Computed values

cubic MgScPdSn (space group #216) by r2SCAN (remark: doubtful) => mean Fermi velocity ⟨v$_F$⟩ 6.203 10⁵ m/s
tetragonal CaMnAs (space group #129) by rVV10 => volume per atom 19 Å3/atom
orthorhombic MgScTiCSn (space group #47), uniaxial strain ∥ [010]: +2.25%, transverse dimensions constant by LDA => electronic density of states near the Fermi level (within about 0.2 eV) 0.593 states/eV per atom, energy difference ΔE with respect to the unstrained lattice 4.962 meV atom⁻¹, uniaxial stress (+ tensile, − compressive) 4.160 GPa
CdZn3Hg2S5Se (space group Cm), on the lattice of MgZn3Hg2S5Se by PBEsol (remark: without LO-TO splitting) => top zone-centre optical mode 324 cm-1
monoclinic YScC (space group #10) by HSE12s => volume per atom 20 Å3/atom
orthorhombic Ag$_2$CdVS$_2$Te$_2$ (space group #42) by PET-OMat-S (machine-learned potential) => G$_{VRH}$ 11.94 GPa, Young's modulus (Voigt–Reuss–Hill average) 32.93 GPa, Poisson's ratio (Voigt–Reuss–Hill average) 0.378, longitudinal sound velocity v$_l$ (polycrystalline) 3.396 km s⁻¹, transverse wave speed c$_T$ in a polycrystalline solid 1.502 km s⁻¹, Debye temperature from elastic constants 167.5 K
VPt3 (space group Pm-3m), +1% uniaxial strain along [111] by MEAM (force field) => volume per atom 14 Å3/atom [lab value: unstrained VPt3 (Pm-3m): volume = 14.49 Å³/atom (diffraction)]
orthorhombic MgCdInBi (space group #47), uniaxial strain ∥ [001]: -2.4%, transverse dimensions constant by vdW-DF-C09 => softest optical mode frequency at q = 0 (negative if unstable) 34.47 cm-1
Ga3AlN4 (space group I-42m), -4.5% uniaxial strain along [001] by CHGNet 0.3.0 (machine-learned potential) => volume per atom 11 Å3/atom
monoclinic Rb$_2$CsKAg$_4$S$_4$ (space group #12) by PBEsol => volume per atom 26 Å3/atom
orthorhombic Ti$_3$AlB$_4$ (space group #47) by r2SCAN => volume per atom 10 Å3/atom
Al2S2Se (space group Immm) by HSE06 => formation energy per atom -1.0 eV/atom
tetragonal MgFePt$_2$ (space group #123) by revTPSS => formation energy per atom -0.5 eV/atom
Nb4CN (space group Cmmm) by r2SCAN => crystal density 7.880 g/cm³, ⟨d$_{NN}$⟩ 2.134 Å, a 7.242 Å, unit-cell parameter b 7.331 Å, unit-cell edge length c 3.157 Å, average distance from the Nb site to its 3 nearest neighbors 2.167 Å
cubic Rb$_2$SCl$_6$ (space group #225), +1% strain applied along the [111] axis by HSE06 => calculated direct gap E$_g$,dir 3.088 eV
ferroelectric NaNO$_2$ by PBEsol (remark: without LO-TO splitting) => top zone-centre optical mode 1343 cm-1 [lab value: highest zone-centre phonon = 1320 cm⁻¹ (ferroelectric, 298 K, A1 internal mode nu1, only TO modes listed)]
rhombohedral Sn$_2$Si$_2$Ge (space group #160), -0.8% strain applied along the [0001] axis by PBEsol => softest optical mode frequency at q = 0 (negative if unstable) 34.77 cm-1
hexagonal NbSi$_2$ by r²SCAN+rVV10 => formation energy per atom -0.6 eV/atom [lab value: formation enthalpy = -138.1 kJ/mol, or -0.4771 eV/atom (hexagonal, 298 K)]
Ba2CrTeO6 (space group Fm-3m) by PBEsol => electronic density of states near the Fermi level (within about 0.2 eV) 0.563 states/eV per atom, highest spin magnetic moment among all atomic sites 1.812 Bohr magnetons
orthorhombic In$_2$Al$_2$NP$_3$ (space group #38), (001) plane strained biaxially by -4.5% by PBEsol+D3(BJ) => energy difference ΔE with respect to the unstrained lattice 28.60 meV atom⁻¹, average in-plane stress (tensile positive) -5.226 GPa
monoclinic YAgTe$_2$ (space group #12) by rSCAN (remark: doubtful: it includes the strain energy of another functional's geometry) => formation energy per atom -1.1 eV/atom
orthorhombic Fr$_2$KTl$_3$Cl$_6$ (space group #38) by r²SCAN+rVV10 => volume per atom 36 Å3/atom
Rb3AuBr2 (space group Immm) by HSE06 => volume per atom 43 Å3/atom
orthorhombic B$_4$PN$_3$ (space group #44) by r²SCAN+rVV10 => m$_e$* 0.45 m0
monoclinic Cs$_2$CaCd$_2$S$_4$ (space group #12), -1.2% strain applied along the [100] axis by PBEsol => static dielectric constant κ 11
monoclinic PbMg$_4$TeS$_2$Se$_2$ (space group #8) by SOGGA => m$_e$* 0.42 m0
hexagonal WRh$_3$ (space group #194) by r²SCAN+rVV10 => volume per atom 14 Å3/atom [lab value: volume = 14.00 Å³/atom (diffraction)]
hexagonal BaLa (space group #187) by r2SCAN => formation energy per atom 0.2 eV/atom
tetragonal NbNi$_6$Ga (space group #123) by BEEF-vdW => volume per atom 12 Å3/atom
C49 TiSi$_2$ by HSE06 (remark: without LO-TO splitting) => top zone-centre optical mode 476 cm-1
tetragonal Zn$_2$PbGeP$_4$ (space group #82) by PBEsol => volume per atom 22 Å3/atom
tetragonal Bi$_3$S$_3$Te$_2$ (space group #139) by r²SCAN+D3(BJ) (remark: without LO-TO splitting) => top zone-centre optical mode 444 cm-1